DFT results

Q: What does GW (G0W0@LDA) give for Al2PSb (space group P-4m2)?
A: The computed minimum direct band gap is 1.050 eV.

Q: What does PW91 give for rhombohedral ScZnAlO4 (space group R3m, #160) ((0001) plane strained biaxially by -1.2%) (remark: doubtful)?
A: The hole effective mass mh* harmonically averaged over directions is 1.937 m_0.

Task: estimate the vdW-DF-cx result for hexagonal Ni2PI (space group P-6m2, #187).
Answer: single-crystal elastic constant C13 73.58 GPa, single-crystal elastic constant C33 135.5 GPa and single-crystal elastic constant C44 9.60 GPa

Task: estimate the GGA-PBEsol result for Fe2S3O12 (space group R-3) (-1% biaxial strain in the (0001) plane).
Answer: unit cell dimension a 8.198 Å, cell parameter along the c axis 22.58 Å, density 3.031 g/cm3, avg. NN distance rNN 1.537 Å, minimum first-shell coordination distance d_min of O 1.475 Å and maximum first-shell bond length around oxygen 1.482 Å
Experimentally, unstrained Fe2S3O12 (R-3) has a density of 3.097 g/cm³. Experimentally, unstrained Fe2S3O12 (R-3) has a = 8.229, c = 22.177 Å (diffraction).

Q: What does MACE-MPA-0+D3(BJ) (machine-learned potential) give for monoclinic HfGeSi2O8 (space group C2, #5)?
A: The formation energy from the elements is -2.78 eV per atom.

Task: estimate the SCAN result for cubic Ge5C3 (space group P-43m, #215) (remark: without LO-TO splitting).
Answer: maximum zone-center phonon frequency (no LO-TO splitting) 611 cm⁻¹

Q: What does HSE06@PBE give for CsRbSn2Br6 (space group P4/mmm) (+3% biaxial strain in the (100) plane, other dimensions held)?
A: The computed electronic band gap is 1.22 eV.

Task: estimate the AM05 result for tetragonal Ge2SeTe (space group P4/mmm, #123) (at 0.5 GPa).
Answer: average volume per atom 23.6 A^3/atom